DFT results

Task: estimate the MGGAC result for the point defect Fe_In in CaLa2InO (P2/m, no. 10) (1 in every 6 substituted).
Answer: DOS within ~0.4 eV of E_F 0.491 states/eV per atom, spin polarisation of the electronic states near the Fermi level -1.75 %, net spin magnetization integrated over the cell 1.726 μB and largest atomic spin magnetic moment 3.154 μB

Task: estimate the DFT-LDA result for the point defect Hf_Y (10-fold site) in Y2NiGe6 (Pm, no. 6) (1 in every 8 substituted).
Answer: DOS within ~0.4 eV of E_F 0.273 states/eV per atom

Task: estimate the r²SCAN-L result for the point defect Bi_Nb in CuAu-type NbIr (1 in every 16 substituted).
Answer: DOS within ~0.4 eV of E_F 0.769 states/eV per atom

Task: estimate the HSE result for a neutral Al vacancy in Hf2AlSi2 (Immm) (30-atom cell).
Answer: DOS within ~0.4 eV of E_F 0.289 states/eV per atom

Task: estimate the r²SCAN+D3(BJ)+SOC result for a neutral Nb vacancy in TaNb2Si2 (P4/mbm) (30-atom cell).
Answer: DOS within ~0.4 eV of E_F 0.395 states/eV per atom

Task: estimate the r²SCAN result for the point defect Zr_Nb in HfNb2Mo3 (P4/mmm, no. 123) (1 in every 8 substituted).
Answer: DOS within ~0.4 eV of E_F 1.073 states/eV per atom

Task: estimate the HISS result for LaRhNiGa2 (P4/nmm, no. 129).
Answer: DOS within ~0.4 eV of E_F 0.397 states/eV per atom

Q: What does BEEF-vdW give for SrPt2Zn3 (P6/mmm, no. 191)?
A: The DOS within ~0.4 eV of E_F is 0.378 states/eV per atom.

Task: estimate the r²SCAN+rVV10 result for L12 TiIr3.
Answer: DOS within ~0.4 eV of E_F 0.698 states/eV per atom

Task: estimate the GGA-PBEsol result for Ba4Ag8SnBiAs6 (I-42m, no. 121) (remark: doubtful).
Answer: DOS within ~0.4 eV of E_F 0.311 states/eV per atom

Task: estimate the HSE result for W2Ru3Ni (P1, no. 1).
Answer: DOS within ~0.4 eV of E_F 0.737 states/eV per atom

Task: estimate the r²SCAN result for MnRuRhGe (F-43m, no. 216).
Answer: DOS within ~0.4 eV of E_F 0.478 states/eV per atom, spin polarisation of the electronic states near the Fermi level 86.30 % and largest atomic spin magnetic moment 3.645 μB

Q: What does r²SCAN give for the point defect In_Sb (4-fold site) in LaCuPdSb2 (Cmme, no. 67) (1 in every 12 substituted)?
A: The DOS within ~0.4 eV of E_F is 0.398 states/eV per atom.

Q: What does GGA-PBEsol give for the point defect Ca_W in WRh3 (P6_3/mmc, no. 194) (1 in every 6 substituted)?
A: The DOS within ~0.4 eV of E_F is 0.684 states/eV per atom.

Q: What does vdW-DF-cx give for BaAu2GaSi (P4/nmm, no. 129)?
A: The DOS within ~0.4 eV of E_F is 0.496 states/eV per atom.

In the lab, NbCo2Al (Fm-3m) shows an ordered moment of 0.67 μB (for Co).
Q: What does GGA-PBEsol give for Heusler NbCo2Al (Fm-3m, no. 225)?
A: The DOS within ~0.4 eV of E_F is 0.513 states/eV per atom, the spin polarisation of the electronic states near the Fermi level is 15.60 % and the largest atomic spin magnetic moment is 1.014 μB.

Task: estimate the DFT-LDA result for the point defect Mo_Hf in MgHfBi (I4/mmm, no. 139) (1 in every 10 substituted).
Answer: DOS within ~0.4 eV of E_F 0.452 states/eV per atom

Task: estimate the r²SCAN result for the point defect Ga_In (site 2 of 3) in La3In5 (Cmcm, no. 63) (Ga doping level: 5%).
Answer: DOS within ~0.4 eV of E_F 0.684 states/eV per atom

Q: What does BEEF-vdW give for the point defect Pt_Ir in SrCa2LaIr (P2/m, no. 10) (1 in every 6 substituted)?
A: The DOS within ~0.4 eV of E_F is 0.764 states/eV per atom.

Q: What does DFT-LDA give for Al substituting for Fe in Fe2Pd5 (P-1) (1 in 8)?
A: The DOS within ~0.4 eV of E_F is 0.810 states/eV per atom, the spin polarisation of the electronic states near the Fermi level is -55.33 %, the net spin magnetization integrated over the cell is 27.53 μB and the largest atomic spin magnetic moment is 3.134 μB.

Q: What does HSE give for ordered TiIrSi0.5Ge0.5 (P-6m2, no. 187)?
A: The DOS within ~0.4 eV of E_F is 0.509 states/eV per atom, the G_H is 92.86 GPa, the VRH Young's modulus is 245.2 GPa, the elastic stiffness c11 is 422.7 GPa, the elastic stiffness c12 is 248.2 GPa and the elastic stiffness c13 is 92.18 GPa.

Task: estimate the HSE result for Hf2S (P-3m1).
Answer: DOS within ~0.4 eV of E_F 0.225 states/eV per atom

Task: estimate the r²SCAN result for Ni2AuCuN (P4/mmm).
Answer: DOS within ~0.4 eV of E_F 0.558 states/eV per atom

Q: What does GFN1-xTB (tight binding) give for dititanium trioxide (Immm, no. 71)?
A: The DOS within ~0.4 eV of E_F is 1.380 states/eV per atom.